Compound  Space group  Case  Functional  Remark  Result  experiment
neon  P63/mmc, No. 194  external pressure of 1.5 GPa  HSE06+D3  -  theoretical E_g^dir 15.08 eV; C13 8.10 GPa; C33 22.90 GPa; C44 4.32 GPa; Poisson's ratio from the Hill-averaged bulk and shear moduli 0.361  Ne (fcc, Fm-3m) at ambient pressure: band gap = 21.7 eV
In6TeSe2S3  P3m1, No. 156  uniaxial [11-20] strain of -2%  HSE06+D3  -  theoretical E_g^dir 0.608 eV; strain-induced change in total energy 2.403 meV atom⁻¹; stress along the uniaxial loading direction (positive for tension) -1.333 GPa  -
GaSiO3  P-31m  -  DFT-HSE06  -  theoretical E_g^dir 5.409 eV; directionally averaged hole effective mass (harmonic mean) 0.590 m0  -
β-tin selenide  Cmcm, No. 63  uniaxial [001] strain of +1%  HSE06@PBE  -  theoretical E_g^dir 0.698 eV  unstrained SnSe (orthorhombic, Pnma): smallest direct gap = 1.2 eV (300 K)
alpha-germanium selenide  -  (001) plane strained biaxially by +1.5%  DFT-HSE06  -  theoretical E_g^dir 1.417 eV  unstrained GeSe (orthorhombic layered, Pnma): smallest direct gap = 1.21 eV (300 K, photoreflectance)
Pb2TiSnO6  Pmm2, No. 25  at the lattice parameters of Ba2TiSnO6  B3LYP+SOC  -  theoretical E_g^dir 3.638 eV  -
Cd3HgTe4  Amm2, No. 38  -  DFT-HSE06  -  theoretical E_g^dir 0.982 eV  Cd0.75Hg0.25Te (alloy, F-43m): optical gap = 1.03 eV (film, electrodeposited, annealed at 300 C, optical absorption)
Pb4CdS2Te3  Cm, No. 8  external pressure of 4 GPa  DFT-HSE06  -  theoretical E_g^dir 1.035 eV  -
W2S3Te  -  nanosheet  evGW0@r²SCAN  -  theoretical E_g^dir 2.605 eV  -
Pb5SnZnTe7  R3m, No. 160  -  DFT-HSE06  -  theoretical E_g^dir 0.938 eV  -
Sb2Te3  R-3c  -2% uniaxial strain along [1-100]  r²SCANh  -  theoretical E_g^dir 1.228 eV; strain-induced change in total energy -31.11 meV atom⁻¹; stress along the uniaxial loading direction (positive for tension) 0.364 GPa  -
SrTi3O7  P21/m  +2% uniaxial strain along [100]  DFT-r2SCAN  -  theoretical E_g^dir 3.194 eV  -
Sr2CaBi2  Cmc21  +3% biaxial strain in the (001) plane, other dimensions held  DFT-HSE06  -  theoretical E_g^dir 0.466 eV  -
Ti2PtSe6  C2/m, No. 12  -  HISS  doubtful  theoretical E_g^dir 0.502 eV  -
InAlSb2  P3m1, No. 156  -  DFT-PBEsol  -  theoretical E_g^dir 0.320 eV  -
C18H12Br4  P-1, No. 2  +2.4% equibiaxial strain in (001), other strain components zero  r²SCAN+D3(BJ)  -  theoretical E_g^dir 1.514 eV  -
RbKInP  P63mc, No. 186  at the lattice parameters of RbKNaP  sX-LDA  -  theoretical E_g^dir 0.604 eV  -
BaIn2O4  R-3m, No. 166  under +5.4% shear between [1-100] and [11-20]  DFT (LDA)  -  theoretical E_g^dir 1.209 eV  unstrained BaIn2O4 (monoclinic, P21/c): band gap = 2.8 eV (powder, diffuse reflectance)
γ-lead tetragermanate  -  -  evGW0@PBEsol  -  theoretical E_g^dir 5.573 eV  -
SrSnSb2O8  C2/m, No. 12  -  SOGGA11-X  -  theoretical E_g^dir 5.397 eV  -
PTeF3  Pmn21, No. 31  external pressure of 8 GPa  AK13  -  theoretical E_g^dir 3.085 eV  -
C2H7ClN4O5  P21/c  at 6 GPa  optB88-vdW  -  theoretical E_g^dir 4.824 eV  -
C10H4Br2N4S4  P21/c, No. 14  external pressure of 3 GPa  rVV10  -  theoretical E_g^dir 1.168 eV  -
C14H4F6N4  P-1, No. 2  -  DD-RSH-CAM  -  theoretical E_g^dir 5.136 eV  -
CsSbN2  Fd-3m  at 2 GPa  LC-ωPBE  -  theoretical E_g^dir 7.429 eV  -
Nb4Ir4Ga2BiSb  I-4, No. 82  under +6.75% shear between [110] and [001]  DFT-HSE06  -  theoretical E_g^dir 0.980 eV; strain-induced change in total energy 23.66 meV atom⁻¹; τ_shear 5.876 GPa  -
C6H6F8O6  C2/c  at 1 GPa  DD-r²SCANH  -  theoretical E_g^dir 9.756 eV  -
WMoAs2Br2  P3m1, No. 156  (0001) plane strained biaxially by -1%  evGW0@PBEsol  -  theoretical E_g^dir 1.324 eV  -
AlB5N6  P3m1, No. 156  (10-10) plane strained biaxially by -1.2%  GW (G0W0 from PBE)  -  theoretical E_g^dir 6.557 eV  -
Cu3Sc3SiSe8  P-4, No. 81  at the lattice parameters of Cu3Ga3SiSe8  DFT-HSE06  -  theoretical E_g^dir 2.588 eV  -
CaHgPH  R-3m, No. 166  -  HSE12  -  theoretical E_g^dir 1.705 eV; directionally averaged hole effective mass (harmonic mean) 0.170 m0  -
Sn2MgO3  P21/m  -  DFT-HSE06  -  theoretical E_g^dir 1.700 eV  -